First-principles data

* RhPd₃Cu₄ (No. 139): MACE-MPA-0 (machine-learned potential) (remark: without LO-TO splitting) maximum zone-center phonon frequency (no LO-TO splitting) 207 1/cm
* MgSnH₆ (No. 149): MGGAC m_e* 0.30 m_e
* In₄Sb₂Se₉ (No. 8), constrained to the Bi₄Sb₂Se₉ lattice: HSE06+D3(BJ) theoretical E_g 0.60 eV
* C₆H₈N₂O₂ (No. 14): HSE06+D3(BJ) volume 8.7 Å³ per atom; vs measured: volume 8.64 Å³/atom (173 K, diffraction)
* Ni4V2Ge5 (Ibam): PBEsol volume 13.4 Å³ per atom
* Mg₂Si (dimagnesium silicide) (No. 62), uniaxial [001] strain of +0.8%: r2SCAN longest center-to-vertex distance in the Si coordination polyhedron 3.076 Å, mean transverse strain ε_trans -0.163 %
* ZrTa₅C₄ (No. 156): SCAN theoretical E_g 0.00 eV
* Cu2MgSiSSe3 (Cm): LC-ωPBE theoretical smallest valence-to-conduction band gap at the same k-point 6.972 eV, 50th-percentile optical transition energy 11.77 eV
* K₉NTe₃ (No. 221): PBEsol E_form -0.56 eV/atom
* TiGeO₄ (No. 65), constrained to the SnGeO₄ lattice: PBEsol incompressibility 150 GPa
* LiAlO₂ (lithium aluminium oxide) (No. 160): PBEsol 50th-percentile optical transition energy 9.719 eV
* monoclinic indium orthotantalate, uniaxial [100] strain of -1%: PBEsol m_e* 1.03 m_e
* Sr2Ca2Sb2S (I4/mmm), +2.25% shear strain between [001] and [110]: HSE06 theoretical smallest valence-to-conduction band gap at the same k-point 1.706 eV, harmonic average of the effective mass of holes over crystal directions 0.355 m_e, E_strain 1.024 meV atom⁻¹, shear stress τ 0.440 GPa
* CdGeTeO₆ (No. 162), -1.5% biaxial strain parallel to (0001): r2SCAN+D3(BJ) volume 12.2 Å³ per atom
* Ag₂InCl₅ (No. 63): PBEsol harmonic average of the effective mass of holes over crystal directions 1.266 m_e
* Cd₂SnZnO₄ (No. 10), P = 16 GPa: PBEsol reflectance R at λ = 589 nm 23.81 %, index of refraction at 589 nm 2.310, absorption index k at 589 nm 1.083, index of refraction at 193 nm 1.859, absorption index k at 193 nm 1.173
* Sc2PSe (Pmmn): r2SCAN E_form -1.86 eV/atom
* ordered Ga₀.₅Al₀.₅N (No. 25): SOGGA11 theoretical smallest valence-to-conduction band gap at the same k-point 2.877 eV
* Ge3Sn3Si2 (Cm), +0.5% biaxial strain in the (001) plane: r2SCAN E_strain 0.382 meV atom⁻¹, direction-averaged in-plane stress σ_ip (positive for tension) 0.558 GPa
* Mo2CrN (P63/mmc): vdW-DF-cx D(E) averaged from about 0.2 eV below to about 0.2 eV above E_F 1.083 states/eV per atom, spin polarization P close to the Fermi level -13.18 %, largest local magnetic moment (spin contribution) 0.924 μB
* D03 triiron aluminide, +2% (111) biaxial strain, out-of-plane dimension fixed: PBEsol+DMFT theoretical E_g 0.00 eV; vs measured: unstrained Fe3Al (Fm-3m): band gap 0 eV (metallic, no gap)
* Sr₂SiO₄ (distrontium silicate) (No. 139): HSE06 theoretical smallest valence-to-conduction band gap at the same k-point 6.242 eV
* Ba2ZnAsBi (P21/m), -3% biaxial strain in the (010) plane: PET-MAD-S 1.6 (machine-learned potential) E_strain 11.20 meV atom⁻¹, direction-averaged in-plane stress σ_ip (positive for tension) -1.683 GPa
* Fe₂PtPd (No. 47): AM05 D(E) averaged from about 0.2 eV below to about 0.2 eV above E_F 0.645 states/eV per atom, mean carrier speed at the Fermi energy 4.478 10⁵ m/s, spin polarization P close to the Fermi level -47.35 %, largest local magnetic moment (spin contribution) 2.866 μB